DFT results

Q: What does PBE+SOC give for SnHgSeTe (Pmm2, No. 25)?
A: The volume is 29.9 Å³/atom.

Task: estimate the PET-OMat-S (machine-learned potential) result for Al2AgCu (P-6m2).
Answer: volume 15.2 Å³/atom

Q: What does GGA-PBEsol give for InAlO3 (I4/mcm, No. 140)?
A: The formation energy is -2.23 eV/atom.

Task: estimate the GGA-PBEsol result for BaPbTi2O6 (Amm2, No. 38).
Answer: volume 12.6 Å³/atom

Q: What does r²SCAN give for PbHgTe2 (R-3m) (at 4 GPa)?
A: The volume is 29.2 Å³/atom.

Q: What does LDA give for NiSn (Pnma, No. 62) (-2.25% uniaxial strain along [001])?
A: The volume is 15.7 Å³/atom.
As measured, unstrained NiSn (P63/mmc) has a volume of 18.18 Å³/atom (diffraction).

Task: estimate the GGA-PBEsol result for B12GeC2 (Cm, No. 8) (-2.4% uniaxial strain along [001]).
Answer: hole mass (harmonic mean over directions) 0.745 m_e, energy relative to the unstrained cell 7.115 meV/atom and uniaxial stress, positive in tension -11.47 GPa

Task: estimate the GGA-PBE result for ZrMoNi6 (Pmm2, No. 25).
Answer: volume 12.5 Å³/atom

Q: What does LDA+SOC give for TiNbCN (P4/mmm)?
A: The density of states within about 0.2 eV of the Fermi level is 0.363 states/eV per atom and the mean Fermi velocity is 7.472 10⁵ m/s.

Q: What does r²SCAN give for MoIrSiGe (Pmm2, No. 25) (at 9 GPa)?
A: The density of states within about 0.4 eV of the Fermi level is 0.483 states/eV per atom.

Q: What does HSEsol give for rutile tin dioxide?
A: The computed smallest direct gap is 2.909 eV.
Experiment gives it a band gap of 3.5 eV (approximate).

Task: estimate the GGA-PBE result for B2 AuZn (Pm-3m, No. 221) (remark: without LO-TO splitting).
Answer: highest zone-center phonon frequency 131 cm-1

Task: estimate the SCAN result for HfVSe4 (R-3m, No. 166).
Answer: net magnetic moment 0.33 μB/atom

Q: What does GGA-PBE give for PtNiAl2 (Pmn21, No. 31) (+0.5% biaxial strain in the (100) plane)?
A: The volume is 14.1 Å³/atom.

Q: What does GGA-PBEsol give for Fe2Co (Fmmm, No. 69)?
A: The mean Fermi velocity is 3.879 10⁵ m/s, the spin polarisation near the Fermi level is -36.13 % and the largest spin moment on one atom is 2.517 μB.

Q: What does GGA-PBEsol give for VOSe (Cmmm, No. 65)?
A: The longest distance from Se to its first shell of neighbours is 2.522 Å.

Task: estimate the RPBE result for a sheet of GaS (+0.5% uniaxial strain in its plane, at right angles to a shortest lattice vector).
Answer: lowest optical phonon at the zone centre (negative if imaginary) 71.13 cm⁻¹

Q: What does PET-OMat-S (machine-learned potential) give for Li6CoBi2 (P-62m, No. 189)?
A: The bulk modulus is 25 GPa.

Q: What does GGA-PBEsol give for RuB2 (Pmmn) (-1.6% uniaxial strain along [100])?
A: The longest distance from B to its first shell of neighbours is 1.864 Å and the mean transverse strain is 0.352 %.

Task: estimate the mBJ result for Mg4Zr2SnSiN8 (P1).
Answer: computed smallest direct gap 3.777 eV

Task: estimate the GGA-PBEsol result for InFeO3 (R-3c).
Answer: density 7.131 g/cm³, mean distance to the nearest neighbour 1.967 Å, lattice constant a 5.302 Å, lattice constant c 12.55 Å and mean distance from the Fe site to its 6 nearest neighbours 1.935 Å

Q: What does r²SCAN give for Na2Cr9O19 (C2/m, No. 12)?
A: The largest spin moment on one atom is 2.400 μB.

Q: What does PBE+D3(BJ) give for InGa2PBi2 (P3m1, No. 156) (remark: doubtful: it includes the strain energy of another functional's geometry)?
A: The formation energy is 0.05 eV/atom.

Task: estimate the RPBE result for a 2D sheet of MoTe2 (molybdenum ditelluride).
Answer: ionization energy 4.79 eV

Q: What does WC give for RhO2 (rhodium dioxide) (P42/mnm, No. 136) (+2.25% uniaxial strain along [110])?
A: The density of states within about 0.2 eV of the Fermi level is 0.615 states/eV per atom.

Q: What does HSE06@PBE give for AlNbO4 (aluminum niobate) (P-4m2, No. 115)?
A: The computed band gap is 4.32 eV.

Task: estimate the PBE+D3(BJ) result for NaGaBr4 (sodium tetrabromogallate) (Cmcm, No. 63).
Answer: density 3.433 g/cm³, mean distance to the nearest neighbour 2.463 Å, lattice constant a 10.30 Å, lattice constant b 7.472 Å, lattice constant c 10.37 Å and mean distance from the Ga site to its 4 nearest neighbours 2.360 Å

Task: estimate the GGA-PBEsol result for HfGeN2 (C2/m, No. 12).
Answer: formation energy -0.76 eV/atom

Task: estimate the EAM (force field) result for PdCo3 (R-3m).
Answer: lowest optical phonon at the zone centre (negative if imaginary) 77.15 cm⁻¹

Task: estimate the GGA-PBEsol result for Ni2SbBr (P-6m2).
Answer: volume 17.1 Å³/atom

Task: estimate the GGA-PBEsol result for NiPt (P-6m2, No. 187).
Answer: density 16.14 g/cm³, mean distance to the nearest neighbour 2.605 Å, lattice constant a 2.682 Å, lattice constant c 4.191 Å and mean distance from the Pt site to its 12 nearest neighbours 2.644 Å

Task: estimate the PBEsol+SOC result for RhPt (P4/mmm, No. 123) (+0.8% biaxial strain in the (110) plane).
Answer: density of states within about 0.2 eV of the Fermi level 1.595 states/eV per atom